SnNi3 [I4/mmm] by r2SCAN => V/N 12.6 Å3/atom [expt.: SnNi3 (Fm-3m): volume 13.37 Å³/atom (diffraction)]
TiSe2 [P63mc], at 1 GPa by rev-vdW-DF2 => V/N 21.3 Å3/atom [expt.: TiSe2 (P-3m1) at ambient pressure: volume 21.60 Å³/atom (diffraction)]
HfCoPdIn [P4/nmm] by r2SCAN (remark: doubtful) => near-Fermi-level density of states (DOS, window half-width ≈ 0.4 eV) 0.415 states/eV per atom, spin polarisation of the electronic states near the Fermi level 12.36 %, largest on-site spin moment 1.451 μ_B
LaRu2GeSi [I4mm], +2.25% (001) biaxial strain by WC => near-Fermi-level density of states (DOS, window half-width ≈ 0.2 eV) 0.454 states/eV per atom
SnSe (tin monoselenide) [Pm-3m] by WC (remark: doubtful) => Fermi velocity averaged over the Fermi surface 7.628 10⁵ m/s
C6Br6 [P2_1/c] by HSE06+D3 => average distance from the Br site to its first coordination shell 1.870 angstrom
Cd3Y4Fe2 [P2/m], moments aligned ferromagnetically by HISS => calculated Eg 0.00 eV
rock-salt indium nitride, at a pressure of 1 GPa by vdW-DF-C09 => Poisson's ratio νH in the Hill approximation 0.242, polycrystalline longitudinal sound velocity 6.153 km s⁻¹, isotropic aggregate VS 3.588 km s⁻¹, θD from the mean sound velocity 506.7 K [expt.: InN (P63mc) at ambient pressure: Debye temperature 660 K (298 K)]